## K2MnO4 (Pnma)
r²SCAN+U results
remark: the magnetic order is undecided
largest atom-resolved magnetic moment: 0.81 Bohr magnetons
net magnetization: 0.10 T
magnetic energy difference ΔE = E$_{other}$ − E$_{FM}$ (lowest-energy other order): 0.0 meV per magnetic atom

## ThMn$_2$C (P4/nmm, tetragonal)
r²SCAN+rVV10 results
formation energy with respect to competing phases: 77 meV per atom
total density of states (TDOS) at E$_F$: 0.43 per eV per atom

## LaTiO$_3$ (lanthanum titanium trioxide) (R$\bar{3}$c, rhombohedral)
r2SCAN results
magnetization M: 0.2 μ_B/atom
experimental value: LaTiO3 (phase not stated): saturation moment per atom 0.0014 μB (4.2 K, weak ferromagnet)

## LaOsSi$_3$ (I4mm, tetragonal)
PBE results
ΔE$_f$: -0.6 eV/atom

## Sc2VGaC2 (P-6m2, hexagonal)
r2SCAN results
ΔE$_f$: -0.6 eV/atom

## AuBe2N (I-42d)
r2SCAN results
magnetization M: 0.0 μ_B/atom

## Ta3CoB6 (Pmmn)
PBE results
crystallographic density D$_x$: 11.77 g/cm^3
energy of cohesion: 7.35 eV/atom
total density of states (TDOS) at E$_F$: 0.25 per eV per atom

## CsRh$_2$P$_2$ (I4/mmm, tetragonal)
r2SCAN results
ΔE$_f$: -0.9 eV/atom

## AuIn2 (Fm-3m)
r2SCAN results
mean atomic volume: 24 Å³ per atom
experimental value: volume 22.91 Å³/atom (diffraction)

## β-vanadium(V) oxide (P2$_1$/m, monoclinic)
HSE06 results
theoretical lowest direct bandgap: 3.22 eV
experimental value: V2O5 (Pmmn): smallest direct gap 2.3 eV (powder, diffuse reflectance)

## 2H-YCuO$_2$
r2SCAN results
mean atomic volume: 15 Å³ per atom

## YFe$_4$B$_{12}$ (Immm, orthorhombic), no spin
r2SCAN results
ΔE$_f$: 0.4 eV/atom

## Ti$_6$ZnGe (Pm$\bar{3}$, cubic)
r2SCAN results
mean atomic volume: 16 Å³ per atom

## Ca$_2$YAs$_2$ (P$\bar{3}$m1, trigonal)
r2SCAN results
magnetization M: 0.0 μ_B/atom

## BaBiAuO$_2$ (P2$_1$/m, monoclinic)
r²SCAN+rVV10 results
magnetization M: 0.0 μ_B/atom

## PuHf$_2$O$_6$ (P2$_1$/c, monoclinic)
HSE06 results
theoretical lowest direct bandgap: 2.95 eV